[rev-vdW-DF2] Sb8Se9 (R-3m, no. 166): cell volume per atom = 27.5 Å³/atom
[PBEsol] Zr6Cr (R-3): cell volume per atom = 20.4 Å³/atom
[HSE06+D3] CH4 (methane) (I-43m, no. 217), at p = 1 GPa (remark: doubtful: two programs disagree under rVV10): cell volume per atom = 8.0 Å³/atom
[r2SCAN] tetragonal lanthanum vanadate: cell volume per atom = 15.2 Å³/atom; vs experimental value: LaVO4 (P21/c): volume 13.90 Å³/atom (293 K, diffraction)